Simulation summary

xenotime O₄PY
functional: HSEsol
calculated E_g (direct): 8.10 eV
measured: optical gap = 8.55 eV (powder, 7 K, exciton peak in VUV luminescence excitation spectrum)